First-principles data

In experiments on SrTiO3 (I4/mcm), the Debye temperature is 515 K (single crystal, calorimetric, relaxation calorimetry). In experiments on SrTiO3 (perovskite structure, Pm-3m), the transverse speed of sound is 4.78 km/s (polycrystal). In experiments on SrTiO3 (perovskite, Pm-3m), the longitudinal speed of sound is 8.03 km/s (isotropic aggregate). With r2SCAN meta-GGA, we obtain for tetragonal strontium titanium oxide a K/G of 1.65, a longitudinal acoustic velocity of 8.12 km/s, a shear wave velocity of 4.70 km/s, a v<sub>m</sub> of 5.22 km/s, a characteristic Debye temperature Θ of 680 K and an amorphous limit of the lattice thermal conductivity of 1.9 W/(m·K).
With r2SCAN+rVV10, we obtain for BaYAuTe<sub>3</sub> [Cmcm, orthorhombic] a K/G of 2.25, a longitudinal acoustic velocity of 3.10 km/s, a shear wave velocity of 1.64 km/s, a v<sub>m</sub> of 1.83 km/s, a characteristic Debye temperature Θ of 173 K and an amorphous limit of the lattice thermal conductivity of 0.36 W/(m·K).
With r2SCAN+rVV10, we obtain for Y<sub>3</sub>In<sub>3</sub>TiTe<sub>8</sub> [R-3m, rhombohedral] (remark: metallic, and in good metals electrons carry most of the heat) a K/G of 1.35, a longitudinal acoustic velocity of 3.29 km/s, a shear wave velocity of 2.01 km/s, a v<sub>m</sub> of 2.22 km/s, a characteristic Debye temperature Θ of 206 K and an amorphous limit of the lattice thermal conductivity of 0.39 W/(m·K).
With r2SCAN+U, we obtain for BaSnVF<sub>6</sub> [P1, triclinic] a K/G of 2.33, a longitudinal acoustic velocity of 3.55 km/s, a shear wave velocity of 1.85 km/s, a v<sub>m</sub> of 2.07 km/s, a characteristic Debye temperature Θ of 249 K and an amorphous limit of the lattice thermal conductivity of 0.66 W/(m·K).
Calculations on Cs<sub>2</sub>NiH<sub>6</sub> [Fm-3m, cubic] with r2SCAN meta-GGA yield a K/G of 2.45, a longitudinal acoustic velocity of 2.62 km/s, a shear wave velocity of 1.35 km/s, a v<sub>m</sub> of 1.51 km/s, a characteristic Debye temperature Θ of 169 K and an amorphous limit of the lattice thermal conductivity of 0.42 W/(m·K).
With r2SCAN meta-GGA, we obtain for Y<sub>2</sub>CoSb [P2<sub>1</sub>/m, monoclinic] (remark: metallic, and in good metals electrons carry most of the heat) a K/G of 1.75, a longitudinal acoustic velocity of 4.56 km/s, a shear wave velocity of 2.59 km/s, a v<sub>m</sub> of 2.88 km/s, a characteristic Debye temperature Θ of 296 K and an amorphous limit of the lattice thermal conductivity of 0.65 W/(m·K).
Calculations on Ho<sub>3</sub>GaS<sub>6</sub> [Cmc2<sub>1</sub>, orthorhombic] with r2SCAN meta-GGA yield a K/G of 2.10, a longitudinal acoustic velocity of 4.60 km/s, a shear wave velocity of 2.48 km/s, a v<sub>m</sub> of 2.77 km/s, a characteristic Debye temperature Θ of 292 K and an amorphous limit of the lattice thermal conductivity of 0.67 W/(m·K).
Calculations on La2CoZnSb [P4/mmm] with r2SCAN+rVV10 (remark: metallic, and in good metals electrons carry most of the heat) yield a K/G of 1.91, a longitudinal acoustic velocity of 4.09 km/s, a shear wave velocity of 2.27 km/s, a v<sub>m</sub> of 2.53 km/s, a characteristic Debye temperature Θ of 258 K and an amorphous limit of the lattice thermal conductivity of 0.56 W/(m·K).
Calculations on ZrP<sub>2</sub>O<sub>7</sub> (zirconium diphosphate) [Pa-3, cubic] with r2SCAN meta-GGA yield a K/G of 2.67, a longitudinal acoustic velocity of 8.40 km/s, a shear wave velocity of 4.20 km/s, a v<sub>m</sub> of 4.71 km/s, a characteristic Debye temperature Θ of 566 K and an amorphous limit of the lattice thermal conductivity of 1.5 W/(m·K).
Calculations on Rb2Ba3Cu2Sb2S10 [C2/m] with r2SCAN+rVV10 yield a K/G of 2.06, a longitudinal acoustic velocity of 3.65 km/s, a shear wave velocity of 1.98 km/s, a v<sub>m</sub> of 2.21 km/s, a characteristic Debye temperature Θ of 224 K and an amorphous limit of the lattice thermal conductivity of 0.49 W/(m·K).
With r2SCAN meta-GGA, we obtain for LaNi2Al9 [I41/amd] (remark: metallic, and in good metals electrons carry most of the heat) a K/G of 2.02, a longitudinal acoustic velocity of 6.32 km/s, a shear wave velocity of 3.45 km/s, a v<sub>m</sub> of 3.85 km/s, a characteristic Debye temperature Θ of 453 K and an amorphous limit of the lattice thermal conductivity of 1.2 W/(m·K).
With r2SCAN+rVV10, we obtain for BaCaBi [I4/mmm] (remark: metallic, and in good metals electrons carry most of the heat) a K/G of 1.40, a longitudinal acoustic velocity of 3.26 km/s, a shear wave velocity of 1.97 km/s, a v<sub>m</sub> of 2.18 km/s, a characteristic Debye temperature Θ of 191 K and an amorphous limit of the lattice thermal conductivity of 0.35 W/(m·K).
Calculations on In2SnMoO8 [Cmmm] with r2SCAN meta-GGA yield a K/G of 2.39, a longitudinal acoustic velocity of 6.71 km/s, a shear wave velocity of 3.48 km/s, a v<sub>m</sub> of 3.89 km/s, a characteristic Debye temperature Θ of 502 K and an amorphous limit of the lattice thermal conductivity of 1.4 W/(m·K).
With r2SCAN+rVV10, we obtain for Rb<sub>3</sub>GePSe<sub>7</sub> [P-1, triclinic] a K/G of 1.98, a longitudinal acoustic velocity of 2.60 km/s, a shear wave velocity of 1.43 km/s, a v<sub>m</sub> of 1.59 km/s, a characteristic Debye temperature Θ of 150 K and an amorphous limit of the lattice thermal conductivity of 0.30 W/(m·K).
Calculations on YCr<sub>2</sub>MoO<sub>6</sub> [R3, rhombohedral] with r2SCAN+U yield a K/G of 2.28, a longitudinal acoustic velocity of 7.16 km/s, a shear wave velocity of 3.77 km/s, a v<sub>m</sub> of 4.21 km/s, a characteristic Debye temperature Θ of 561 K and an amorphous limit of the lattice thermal conductivity of 1.6 W/(m·K).
Calculations on Hf<sub>5</sub>Ge<sub>4</sub> [Pnma, orthorhombic] with r2SCAN meta-GGA (remark: metallic, and in good metals electrons carry most of the heat) yield a K/G of 1.72, a longitudinal acoustic velocity of 4.56 km/s, a shear wave velocity of 2.61 km/s, a v<sub>m</sub> of 2.90 km/s, a characteristic Debye temperature Θ of 326 K and an amorphous limit of the lattice thermal conductivity of 0.78 W/(m·K).